platinum [R-3m], biaxial ε∥ = -1%, (0001) plane by TM → V/N 15.0 A^3/atom [measured: unstrained Pt (Fm-3m): volume = 15.09 Å³/atom (diffraction)]
La4SnPbO10 [P2/m], uniaxial strain ε = +4.5% along [010] by r2SCAN → V/N 14.1 A^3/atom
Co4Pt3Ni3 [P3m1] by HSE06 (remark: doubtful: the cell isn't fully relaxed) → V/N 13.2 A^3/atom
ZnVPO6 [Cm] by r2SCAN → V/N 11.6 A^3/atom
Ba2CaSe3 [P-3m1] by OFR2 → V/N 31.7 A^3/atom
Mg4Sn3 [Immm], at 1 gigapascals by HSE06 → V/N 23.0 A^3/atom
ScOs2Ge2 [I4/mmm] by MACE-MPA-0 (machine-learned potential) → V/N 17.4 A^3/atom
SrScAg2Ga2 [P-3m1] by HSE06 → V/N 22.5 A^3/atom
KPdF6 [R-3m], uniaxial strain ε = -1.2% along [1-100] by PBEsol → V/N 14.5 A^3/atom
SbOI3 [C2/m] by rev-vdW-DF2 → V/N 31.6 A^3/atom
TaNiSi3 [Cmmm] by HSE06 → V/N 14.0 A^3/atom
HfTiSnS6 [R-3], ordered R-3 structure with 0% unlike-atom pairs by rev-vdW-DF2 → V/N 21.8 A^3/atom
Ir3B2 [Imma], uniaxial strain ε = -1% along [001] by r2SCAN → V/N 11.7 A^3/atom
NiFe2Se4 [C2/m], biaxial ε∥ = -2.25%, (001) plane by PET-OMat-S (machine-learned potential) → V/N 16.2 A^3/atom
ordered Ta0.5Nb0.5N [Pmm2], ordered Pmm2 structure with 33% unlike-atom pairs by SevenNet-0 (machine-learned potential) → V/N 11.6 A^3/atom
Hf2ZrSe6 [R-3] by HSE06+D3 → V/N 25.7 A^3/atom
FePt2Pd6 [C2/m] by r2SCAN → V/N 14.8 A^3/atom
Ta2TiMoSi4 [Pmm2], uniaxial strain ε = +0.5% along [010] by LDA → V/N 14.8 A^3/atom
ordered Nb0.5Ta1.5C [C2/m], biaxial ε∥ = +1.5%, (001) plane by r2SCAN → V/N 14.2 A^3/atom
Cu3BiTe4 [P-43m] by MACE-MPA-0 (machine-learned potential) → V/N 29.5 A^3/atom
Hf2SnS5Se [P3m1] by LDA → V/N 21.4 A^3/atom
PtCo5Al6 [Cmmm], at 8 gigapascals by PBEsol → V/N 11.4 A^3/atom
GdAgOS [P4/nmm] by HSE06 → V/N 17.5 A^3/atom
Sc3AsS [P21/m] by r2SCAN → V/N 20.4 A^3/atom